- YGaAl2N4 [Cm, no. 8]: PET-OMat-S (machine-learned potential) (remark: without LO-TO splitting) highest-frequency Γ mode without LO–TO splitting 710 1/cm
- InTe, isolated sheet, on the lattice of InSe: DFT-LDA (remark: without LO-TO splitting) highest-frequency Γ mode without LO–TO splitting 231 1/cm
- hexagonal close-packed Mn: r²SCAN (remark: without LO-TO splitting) highest-frequency Γ mode without LO–TO splitting 125 1/cm
- ZnO [F-43m], -1% biaxial strain in the (111) plane: Tersoff (force field) (remark: without LO-TO splitting) highest-frequency Γ mode without LO–TO splitting 673 1/cm [measured: ZnO (P63mc): highest zone-centre phonon = 552 cm⁻¹ (the silent B1 mode, at 10 K, by inelastic neutron scattering, on a single crystal)]